1. CeOS (No. 216): PBE (remark: without LO-TO splitting) highest Γ-point phonon frequency 310 cm^-1
2. tetragonal SiS2 (No. 122), fixed GeS2 cell: SevenNet-l3i5 (machine-learned potential) (remark: without LO-TO splitting) highest Γ-point phonon frequency 481 cm^-1; vs measured: unstrained SiS2 (bulk chain structure of edge-sharing tetrahedra, Ibam): highest zone-centre phonon 630 cm⁻¹ (Raman)
3. Zn7S4Se3 (No. 160), ordered R3m structure with 29% unlike-atom pairs: Stillinger-Weber (force field) (remark: without LO-TO splitting) highest Γ-point phonon frequency 462 cm^-1
4. BaTi2SnO6 (P4/mmm): PBEsol (remark: without LO-TO splitting) highest Γ-point phonon frequency 741 cm^-1
5. rutile TiO2 (No. 136), ε_biax = +2.4% in the (100) plane, all other strains zero: PBEsol (remark: without LO-TO splitting) highest Γ-point phonon frequency 741 cm^-1; vs measured: unstrained TiO2 (rutile, P42/mnm): highest zone-centre phonon 24.78 THz, or 826.6 cm⁻¹ (B2g mode, Raman scattering)
6. ZnHgSTe (No. 160): LDA (remark: without LO-TO splitting) highest Γ-point phonon frequency 312 cm^-1
7. B2 TaMo: r2SCAN (remark: without LO-TO splitting) highest Γ-point phonon frequency 226 cm^-1
8. SnSi3 (No. 160), fixed GeSi3 cell: PBE (remark: without LO-TO splitting) highest Γ-point phonon frequency 521 cm^-1
9. TiSiC2 (P3m1): PET-OMAD-S (machine-learned potential) (remark: without LO-TO splitting) highest Γ-point phonon frequency 820 cm^-1
10. Ge4SnS3Te2 (No. 107): PET-OMat-S (machine-learned potential) (remark: without LO-TO splitting) highest Γ-point phonon frequency 281 cm^-1
11. antifluorite Rb2S (No. 225): PBEsol (remark: without LO-TO splitting) highest Γ-point phonon frequency 145 cm^-1
12. Ga2AlAs3 (No. 44), under biaxial strain of +2% in the (001) plane: LDA (remark: without LO-TO splitting) highest Γ-point phonon frequency 352 cm^-1
13. ScInN2 (No. 156), ε_biax = -3% in the (0001) plane, all other strains zero: revPBE+D3(BJ)-ATM (remark: without LO-TO splitting) highest Γ-point phonon frequency 616 cm^-1
14. hcp Mg, under biaxial strain of -1% in the (0001) plane: PET-OMAD-S (machine-learned potential) (remark: without LO-TO splitting) highest Γ-point phonon frequency 251 cm^-1; vs measured: unstrained Mg (hcp, P63/mmc): highest zone-centre phonon 7.23 THz (290 K, Γ3+ mode, from force-constant fit to measured phonon data)
15. AsAlN2 (P3m1): PET-OMat-S (machine-learned potential) (remark: without LO-TO splitting) highest Γ-point phonon frequency 843 cm^-1
16. InN, under biaxial strain of +1% in the (11-20) plane: r2SCAN (remark: without LO-TO splitting) highest Γ-point phonon frequency 564 cm^-1; vs measured: InN (F-43m): highest zone-centre phonon 457 cm⁻¹ (film, Raman scattering)